DFT results

In2AlBi3 (P3m1) (on the lattice of In2AlSb3) was studied in GGA-PBEsol, where its bulk modulus equals 57 GPa.
hexagonal ordered Si₀.₅Sn₀.₅ (P6₃/mmc, #194) was studied in GGA-PBEsol, where its bulk modulus equals 70 GPa.
Within MACE-MPA-0 (machine-learned potential), monoclinic MnCd₅Se₂Te₄ (Cm, #8) is found to have a bulk modulus of 37 GPa.
Within MACE-MPA-0 (machine-learned potential), cubic CaTlCl₃ (Pm3̄m, #221) is found to have a bulk modulus of 24 GPa.
Within MACE-MPA-0 (machine-learned potential), monoclinic SnMgSi₂O₇ (C2, #5) is found to have a bulk modulus of 150 GPa.
Within SevenNet-l3i5 (machine-learned potential), cubic TaO₂ (Pa3̄, #205) is found to have a bulk modulus of 232 GPa.
rhombohedral InTe (R3m, #160) was studied in PET-OMat-S+D3(BJ) (machine-learned potential), where its bulk modulus equals 24 GPa. In experiments on InTe (I4/mcm), the bulk modulus is 28.7 GPa (high-pressure diffraction).
Within GGA-PBE, PtCuSn2 (P-3m1) is found to have a bulk modulus of 95 GPa.
Within rigid-ion Morse (force field), rhombohedral TiBaO₃ (remark: doubtful) is found to have a bulk modulus of 163 GPa. As measured, TiBaO3 (R3m) has a bulk modulus of 124 GPa (rhombohedral perovskite, 175 K, high-pressure neutron powder diffraction).
Within GFN1-xTB (tight binding), trigonal NbV₅C₃N₃ (P3m1, #156) is found to have a bulk modulus of 201 GPa.
Sc3InYN5 (R3m) was studied in SevenNet-0 (machine-learned potential), where its bulk modulus equals 177 GPa.
orthorhombic SnHfSi₂O₈ (Immm, #71) was studied in MACE-MPA-0 (machine-learned potential), where its bulk modulus equals 226 GPa.